First-principles data

At the PBEsol level, Ni5Ge2Si3 [P2/m] shows a volume of 12.0 Å3/atom.
According to HSE06, MnGe [Pm-3m] has a theoretical band gap Eg of 0.00 eV. In experiments on MnGe (P213), the band gap is 0 eV (a metal, no gap).